| Formula | Space group | System | Method | Remark | Calculated least direct gap [eV] | experiment |
|---|---|---|---|---|---|---|
| rock-salt rubidium iodide | - | based on the r²SCAN-rVV10 crystal structure | PBE0 | - | 5.62 | band gap 6.3 eV (rock salt, mostly low-temperature values) |
| K2Sn2S5 | C2/c | on the r2SCAN+rVV10 structure | r2SCANh | - | 2.70 | - |
| CsCl-type cesium auride | No. 221 | - | HSEsol | - | 1.67 | - |
| SrMgF4 | P21 | - | LAK | - | 7.47 | - |
| Tl2Te3 | Cc | - | PBE0 | - | 1.86 | Tl2Te3 (C2/c): band gap 0.68 eV |
| potassium telluride (K2Te) | No. 225 | - | PBE0 | - | 3.64 | - |
| CaPtO3 | Cmcm | - | SCAN | - | 1.99 | - |
| spinel MnCr2S4 | Fd-3m | - | r2SCANh | - | 2.35 | - |
| tetraindium tritelluride (In4Te3) | No. 58 | based on the r²SCAN-rVV10 crystal structure | DD-RSH-CAM | - | 0.46 | band gap 0.48 eV (In4Se3 type, orthorhombic, direct) |
| matlockite-type barium chloride fluoride | - | - | revPBE+D3 | - | 5.57 | - |
| 3R-zirconium dichloride | - | - | HSE06+D3 | - | 2.09 | - |
| chalcopyrite AGSe | - | geometry optimized with r2SCAN | CAM-B3LYP | - | 3.82 | band gap 1.85 eV (chalcopyrite) |
| rhombohedral bismuth triiodide | No. 148 | - | HSE06 hybrid DFT | - | 3.29 | smallest direct gap 1.96 eV (single crystal, spectroscopic ellipsometry) |
| TlAsSe2 | No. 14 | - | HSEsol | - | 1.41 | - |
| rutile MgF2 | P42/mnm | on the r2SCAN structure | G0W0 from r2SCAN | - | 12.57 | band gap 12.4 eV (reflectance) |
| Sb2O5 | C2/c | - | optB86b-vdW | - | 0.69 | - |
| monoclinic double perovskite Sr2InNbO6 | - | - | HSE06 hybrid DFT | - | 5.50 | - |
| beta-ruthenium tetraphosphide | No. 2 | geometry optimized with r2SCAN | HSE06 with spin-orbit coupling | - | 2.13 | band gap 0.64 eV (h, triclinic, powder, 400 to 550 K, thermal gap, twice the resistivity activation energy, resistivity vs temperature) |
| Ag7PbP3S12 | No. 14 | - | r2SCANh | - | 2.74 | - |
| Ba3Tb2P4S16 | No. 60 | geometry optimized with r2SCAN | LC-ωPBE | 4f levels left out | 8.51 | - |
| beta-germanium nitride | No. 176 | - | r2SCANh | - | 3.59 | - |
| Cs4Ge(P2Se6)2 | Pca21 | - | LAK | - | 1.73 | - |
| thallium bismuth sulfide (TlBiS2) | No. 166 | based on the r²SCAN-rVV10 crystal structure | HSE06 with spin-orbit coupling | - | 0.26 | band gap 0.4 eV |
| strontium lithium nitridoaluminate (LiSrAl3N4) | No. 2 | geometry optimized with r2SCAN | G0W0 from PBE | - | 4.88 | - |
| δ-Er2S3 | P21/m | - | PBE0 | 4f levels left out | 3.01 | band gap 2.58 eV (monoclinic, single crystal) |
| SrCrO4 | P21/c | on the r2SCAN structure | mBJ | - | 3.40 | - |
| cesium silver bismuth bromide double perovskite | - | based on the r²SCAN-rVV10 crystal structure | G0W0 from r2SCAN | - | 3.81 | Cs2AgBiBr6 (Fm-3m): smallest direct gap 2.5 eV (film, optical absorption) |
| CsSnI3 | Pnma | on the r2SCAN+rVV10 structure | PBE0 | it relaxed far from the starting structure | 1.63 | - |
| Ce15B8N25 | No. 167 | - | B3LYP | - | 0.81 | - |
| orthorhombic perovskite strontium plumbate | - | geometry optimized with r2SCAN | r2SCAN0 | - | 2.18 | band gap 1.76 eV (optical) |
| tetragonal strontium carbide | No. 139 | - | HSE06 hybrid DFT | - | 3.81 | - |
| NaYbS2 | No. 166 | - | HSE06+D3 | - | 2.51 | - |